First-principles data

[GFN1-xTB (tight binding)] γ-CuI (F-43m), +2% biaxial strain in the (111) plane: mean electron mass = 0.17 electron masses [measured: unstrained CuI (F-43m): electron mass = 0.33 m_e (from emission band temperature shift, exciton-electron collision emission)]
[DFT (LDA)] CdI2, two-dimensional (2D) nanosheet: mean electron mass = 0.42 electron masses
[MACE-MPA-0 (machine-learned potential)] 4H-SrMnO3 (P63/mmc) (remark: not the ground state): volume = 12.2 Å³ per atom [measured: volume = 11.64 Å³/atom (diffraction)]
[vdW-DF] trigonal TiPt3S6Se2 (P3m1), +2.4% biaxial strain in the (0001) plane (remark: doubtful): density of states within about 0.4 eV of the Fermi level = 0.234 states/eV per atom